Calculated properties

| Compound | Symmetry | measured | Method | V/N [Å³/atom] |
|---|---|---|---|---|
| NbVS4 | Pm | - | r²SCAN+rVV10 | 18.8 |
| intermetallic KAu$_{4}$In$_{2}$ | No. 140 | volume 22.45 Å³/atom (293 K, diffraction) | DFT (r2SCAN) | 23.0 |